In experiments on unstrained CdSe (P63mc), the volume is 28.05 Å³/atom (diffraction). At the bond-order (force field) level, zinc-blende CdSe (+0.5% uniaxial deformation along [110]) shows a volume of 27.6 Å3/atom.